DFT results

Ga2Si2S3O3 [P1], lattice fixed to that of Al2Si2S3O3 by DD-r²SCANH → calculated band gap 3.3 eV
Ni3ZnSi2 (nickel zinc silicide) [P6/mmm] by hybrid DFT (HSE06) → calculated band gap 0.0 eV
Pb4CdSTe4 [R3m] by HSE12s+SOC → calculated band gap 0.3 eV
TaPb2CGe2 [I-4m2] by DFT (PBEsol) → calculated band gap 0.0 eV
Al4NP2As [P-4m2], lattice fixed to that of Ga4NP2As by SCAN0 → calculated band gap 2.5 eV
Al2BAs3 [I-4m2], +1.5% biaxial strain in the (001) plane, other dimensions held by hybrid DFT (HSE06) → calculated band gap 1.6 eV
Cs2K2Mg4Sb3As [I4mm] by r²SCAN+SOC → calculated band gap 1.3 eV
La2WN4 (lanthanum tungsten nitride) [Fddd] by GW (G0W0 from HSE06) → calculated band gap 2.5 eV
intermetallic Ti3Pd5 [P4/mmm], +1.6% equibiaxial strain in (110) by hybrid DFT (HSE06) → calculated band gap 0.0 eV
intermetallic TaNb2Mo3 [P4/mmm] by WC → calculated band gap 0.0 eV
Mg2Cd3S4Se [Imm2], -0.75% biaxial strain in the (001) plane by HSEsol → calculated band gap 2.5 eV
LiIrBiAsO6 [R3] by hybrid DFT (HSE06) → calculated band gap 2.8 eV
SrAgSi3 (strontium silver silicide) [I4mm] by DFT (r2SCAN) → calculated band gap 0.0 eV
Ca4LaYSe6 (calcium lanthanum yttrium selenide) [C2/m] by DFT (PBEsol) → calculated band gap 0.0 eV
cubic perovskite strontium germanate by hybrid DFT (HSE06) → calculated band gap 2.1 eV; vs expt.: band gap 2.7 eV (cubic perovskite)
CaCuSb [P63/mmc], on the lattice of CaCuAs by hybrid DFT (HSE06) → calculated band gap 0.0 eV
SnSiGe2 [P-4m2], -1.5% equibiaxial strain in (001) by PBE0 → calculated band gap 1.3 eV
intermetallic NiPtAl2 [P4/mmm], -0.8% axial strain in the [001] direction by GAM → calculated band gap 0.0 eV
La2SnN (lanthanum tin nitride) [R-3m] by rev-vdW-DF2 → calculated band gap 0.0 eV
intermetallic VWCuPt [Pmmm] by DFT (r2SCAN) → calculated band gap 0.0 eV
intermetallic CoNiAgCu [Pmm2] by hybrid DFT (HSE06) → calculated band gap 0.0 eV
intermetallic Au3In4 [Cmmm] by hybrid DFT (HSE06) → calculated band gap 0.0 eV
TaNb3AsBi3 [Pmm2], +2.4% uniaxial strain along [010] by hybrid DFT (HSE06) → calculated band gap 0.0 eV
RbLaO2 (rubidium lanthanum oxide) [R3m] by revTPSS → calculated band gap 3.7 eV